DFT results

Compound, Symmetry, Case, experiment, Functional, Result
BaNiZn, P-6m2, -, -, PET-OMat-S (machine-learned potential), stiffness matrix element C44 18.03 GPa; Poisson's ratio (Voigt–Reuss–Hill average) 0.333; polycrystalline P-wave velocity 3.324 km/s; polycrystalline shear wave velocity 1.665 km/s; Debye temperature ΘD from the average sound velocity 189.9 K
Ba2H3Br, P-3m1, +4.5% shear strain between [11-20] and [1-100], -, GGA-PBEsol, lowest q = 0 optical phonon frequency ν_opt (minus sign if imaginary) 67.90 cm⁻¹; average high-frequency dielectric constant 4.566; mean long-wavelength refractive index 2.137
VSe2, Pnma, on the lattice of HfSe2, -, r²SCAN, electronic density of states near the Fermi level (within about 0.4 eV) 0.661 states/eV per atom; spin polarization around the Fermi energy 23.88 %; largest local spin magnetic moment μ_spin 2.082 μB
lead hafnium oxide (PbHfO3), R3m, at 5 GPa, "PbHfO3 (perovskite, Pbam) at ambient pressure: band gap = 3.4 eV (optical measurement)", r²SCAN, computed energy band gap 3.4 eV
HfZrZn2, P4mm, -, -, GGA-PBEsol, formation energy per atom -0.2 eV atom⁻¹
BaZn3Si, R3m, -, -, LDA, formation energy per atom 0.0 eV atom⁻¹
SrPtSO6, P312, -, -, BEEF-vdW, compression modulus 111 GPa
Zr2Te3SeCl4, Cm, +3% shear strain between [100] and [010], -, BEEF-vdW, E(ε) − E(0) 1.827 meV per atom; tangential stress 0.639 GPa